DFT results

LDA gives PbSnPF (Amm2) (at 1 gigapascals) a density of states within about 0.2 eV of the Fermi level of 0.255 states/eV per atom and a mean Fermi velocity of 5.550 10⁵ m/s. GGA-PBE gives Tl$_{2}$Ga$_{2}$SeTe$_{3}$ (Fmm2) a lattice constant a of 6.825 Å, a lattice constant b of 12.06 Å, a lattice constant c of 12.17 Å, a density of 6.696 g/cm³ and a mean distance to the nearest neighbour of 2.787 Å. GGA-PBE gives Al$_{6}$P$_{5}$As (P3m1) a volume of 21 Å³ per atom. PET-OMAD-S (machine-learned potential) predicts that In$_{3}$GaAsSb$_{3}$ (Pmm2) has a shear modulus (Hill average) of 22.19 GPa and a Young's modulus (Hill average) of 57.06 GPa. LDA gives CuPt-ordered In$_{0.5}$Al$_{0.5}$P (biaxial ε$_{∥}$ = -1.5%, (0001) plane) an energy relative to the unstrained cell of 5.339 meV/atom and a mean in-plane stress, positive in tension of -2.565 GPa. GGA-PBE gives Pb6PAs3 (R-3m) (remark: doubtful: the k-mesh, or the interpolation on it, may be too coarse) a density of states at the Fermi level of 0.161 states/eV per atom. GGA-PBEsol gives B3 AlSb a density of 4.233 g/cm³, a mean distance to the nearest neighbour of 2.666 Å, a lattice constant a of 6.157 Å and a mean distance from the Sb site to its 4 nearest neighbours of 2.666 Å. When it is measured, the density is 4.26 g/cm³ (300 K) and a = 6.135 Å (zinc blende). EAM (force field) predicts that Fe6CoPt (Amm2) has a bulk modulus of 210 GPa. LDA+U gives Ti$_{2}$N$_{2}$O (Cmc2$_{1}$) (+2% uniaxial strain parallel to [100]) (remark: doubtful: the k-points may have missed a band edge, or a crossing of bands) a mean electron effective mass of 0.93 electron masses. GGA-PBE gives ordered Si$_{0.5}$Ge$_{0.5}$ (R-3m) (biaxial ε$_{∥}$ = +1%, (0001) plane) a volume of 22 Å³ per atom. GGA-PBEsol predicts that ScCo$_{6}$InN$_{2}$ (P4/mmm) (biaxial ε$_{∥}$ = -2%, (001) plane) has a strain normal to the (001) plane of 1.617 %. GGA-PBEsol gives In$_{2}$GaN$_{3}$ (Cc) a volume of 14 Å³ per atom. LDA predicts that Sc$_{2}$InAlN$_{4}$ (P2/m) has a formation energy of -1.7 eV per atom. r²SCAN predicts that LuBa$_{2}$Cu$_{3}$O$_{6}$ (P4/mmm) (+1.6% uniaxial strain parallel to [001]) (remark: doubtful) has a density of states within about 0.4 eV of the Fermi level of 0.224 states/eV per atom. PET-OMat-S (machine-learned potential) predicts that Ti2Pt2SiGe (P-4m2) (+0.8% biaxial strain in the (001) plane) has a volume of 18 Å³ per atom. MACE-MPA-0 (machine-learned potential) predicts that cristobalite-type GeO$_{2}$ (P4$_{1}$2$_{1}$2) (biaxial ε$_{∥}$ = -1.6%, (110) plane) has a volume of 16 Å³ per atom. In the lab, unstrained GeO2 (P42/mnm) shows a volume of 9.22 Å³/atom (diffraction). GGA-PBEsol predicts that ordered Ga$_{0.25}$Sc$_{0.75}$N (P-43m) has a volume of 14 Å³ per atom. PBE0@PBE predicts that W4Se7Te (P3m1) (+3% biaxial strain in the (0001) plane, other dimensions held) has a theoretical smallest direct gap of 2.034 eV. LAK gives PtCu$_{3}$Al (R3m) (remark: doubtful: it includes the strain energy of another functional's geometry) a formation energy of -0.1 eV per atom. GGA-PBE gives Au$_{2}$BiSbS$_{4}$ (Cc) a volume of 34 Å³ per atom. PET-MAD-S 1.6 (machine-learned potential) predicts that wurtzite InSb (P63mc) (started as Cmc21) has a formation energy of -0.2 eV per atom. As measured, InSb (zincblende, F-43m) has a formation enthalpy of -30.5 kJ/mol (300 K). GW (G0W0 from PBE) gives tetragonal PbTiO$_{3}$ (biaxial ε$_{∥}$ = +2.4%, (001) plane) a theoretical band gap of 3.3 eV. GGA-PBEsol predicts that CuAu-ordered GaP$_{0.5}$As$_{0.5}$ (remark: without LO-TO splitting) has a highest zone-center phonon frequency of 344 cm⁻¹. GGA-PBEsol gives La$_{2}$RuGaO$_{6}$ (P4/mmm) (at 3 gigapascals) a net magnetic moment of 0.0 μB per atom.